Calculated properties

Within HSE06 hybrid DFT, VSe [P6₃/mmc] (+1% [0001] uniaxial strain) (remark: not the ground state) is found to have a computed energy gap of 1.40 eV.

Within HISS, PbAl₂BaO₆ [R-3] is found to have a computed energy gap of 5.09 eV.

Within AM05, Mg3Zn3Se5Te [P3m1] is found to have a computed energy gap of 0.80 eV.

Within r²SCAN+rVV10, Ca₂SrO₃ [P-3m1] (under 12 GPa) is found to have a computed energy gap of 3.82 eV.

Within HSE03, Heusler SnPd₂Sc is found to have a computed energy gap of 0.00 eV. Experimentally, it has a band gap of 0 eV (a metal, no gap).

Fe₄VNb₃Sb₄ [P-43m] was studied in evGW0@r²SCAN, where its computed energy gap equals 0.20 eV.

Al₂NbMo [P4/mmm] was studied in HSE06 hybrid DFT, where its computed energy gap equals 0.00 eV.

WPtCu [P4/nmm] (-2% biaxial strain in the (110) plane) was studied in HISS+SOC, where its computed energy gap equals 0.00 eV.